- MnRh2Al3 (space group P4/mmm, #123), ε_biax = +1.5% in the (001) plane: HISS net magnetization 0.5 μ_B/atom
- CrTiSi3C5 (space group P3m1, #156), ε_biax = +1% in the (0001) plane: N12 net magnetization 0.2 μ_B/atom
- EuMnSbF (space group Pmmn, #59), under an applied pressure of 3 GPa: SOGGA11-X net magnetization 0.0 μ_B/atom
- Mn4SSeTe2 (space group R3m, #160), cell parameters taken from Zn4SSeTe2: r²SCAN net magnetization 2.5 μ_B/atom
- MnGaGe (space group P4/nmm, #129), -3.6% biaxial (100) strain at constant perpendicular cell length: MS-PBEl net magnetization 0.6 μ_B/atom; vs measured: unstrained MnGaGe (P4/nmm): saturation moment per atom = 0.5533 μB (4.2 K, saturation magnetization)
- CoMn (space group Pm-3m, #221): GGA-PBEsol net magnetization 2.0 μ_B/atom
- cubic CaFeO3, cell parameters taken from SrFeO3: HSE net magnetization 0.8 μ_B/atom
- Ca2Fe3CoSi4 (space group C222, #21): rVV10 net magnetization 0.1 μ_B/atom
- Mn2Co3Al (space group Cmmm, #65), ε_biax = +1.5% in the (100) plane: HSE net magnetization 2.1 μ_B/atom
- TaNiCo4 (space group F-43m, #216): optB88-vdW net magnetization 0.6 μ_B/atom
- TiFeCoSi (space group F-43m, #216), +1.5% biaxial (001) strain at constant perpendicular cell length: r²SCAN net magnetization 0.2 μ_B/atom; vs measured: unstrained TiFeCoSi (F-43m): saturation moment per atom = 0.3108 μB (magnetometry)
- Cu2CoCrO4 (space group C2/m), -1.2% biaxial strain in the (001) plane: HISS net magnetization 0.0 μ_B/atom
- Gd2Si2O7 (space group C2/m, #12), +1.5% biaxial (100) strain at constant perpendicular cell length: HSE net magnetization 1.3 μ_B/atom
- GeV2C2Sn (space group P3m1, #156): GGA-PBEsol (remark: doubtful: the cells may be in different spin or electronic states, so their differences needn't come from the stated change) net magnetization 0.2 μ_B/atom
- TiCu3 (space group P4/mmm): LDA (VWN) (remark: doubtful) net magnetization 0.1 μ_B/atom
- TaNi2Ga (space group Fm-3m), on the lattice of HfNi2Ga: DFT-LDA net magnetization 0.0 μ_B/atom
- Fr2MoCuI6 (space group Fm-3m, #225): PBE0 (remark: not the ground state) net magnetization 0.3 μ_B/atom
- Co2CuAl (space group Fm-3m, #225): r²SCAN net magnetization 0.6 μ_B/atom
- Ni7Ge (space group Fm-3m, #225): WC net magnetization 0.3 μ_B/atom
- Nb3Ru6Mn2Fe (space group Immm, #71): HSE net magnetization 1.2 μ_B/atom
- gamma′-Co4N, ε_biax = -1.5% in the (111) plane: r2SCAN+SOC net magnetization 1.3 μ_B/atom
- Co6ZnGaSn4 (space group P6/mmm, #191), cell parameters taken from Co6ZnGaGe4: HSE (remark: doubtful: the cells may be in different spin or electronic states, so their differences needn't come from the stated change) net magnetization 0.3 μ_B/atom
- CaRuO4 (space group I41/a, #88), +1% biaxial (001) strain at constant perpendicular cell length: GGA-PBEsol net magnetization 0.0 μ_B/atom
- VSe2 (space group P63/mmc, #194), cell parameters taken from VS2: HSE03 net magnetization 0.3 μ_B/atom
- Ni5Si (space group C2/m, #12): HSE net magnetization 0.5 μ_B/atom
- CoNi2Ga (space group P4/mmm, #123), cell parameters taken from PtNi2Ga: DFT-LDA net magnetization 0.5 μ_B/atom
- NaRuO3 (space group P21/m, #11): PBEsol+SOC net magnetization 0.2 μ_B/atom
- Co2NiAl (space group P4/mmm, #123): GGA-PBEsol net magnetization 0.7 μ_B/atom
- L12 Pt3Ni (space group Pm-3m): vdW-DF-C09 (remark: doubtful) net magnetization 0.3 μ_B/atom
- W2Co6AlCu3 (space group I4mm, #107): HSE12s (remark: doubtful: the cell isn't fully relaxed) net magnetization 1.0 μ_B/atom
- CoAu2AgIn (space group P3m1, #156): DFT-LDA net magnetization 0.3 μ_B/atom
- SrMn2Sb2 (space group I4/mmm, #139), under an applied pressure of 0.5 GPa: DFT-LDA net magnetization 0.0 μ_B/atom